Computed values

We ran r²SCAN shifted to the HSE06 gap on BiB3O6 in Pca21, orthorhombic and found that its static index of refraction (electronic only) is 2.00, its high-frequency dielectric constant is 4.00, its index of refraction at 589 nm is 2.04, its static electronic birefringence is 0.024, its birefringence at 589 nm is 0.027 and its Abbe number is 39. Measurements on BiB3O6 (C2) find a refractive index of 1.9518 (at 589 nm, greatest principal value). Measurements on BiB3O6 (monoclinic, C2) find an electronic permittivity of 2.9 (single crystal, along b, 300 K, polarized IR reflectivity).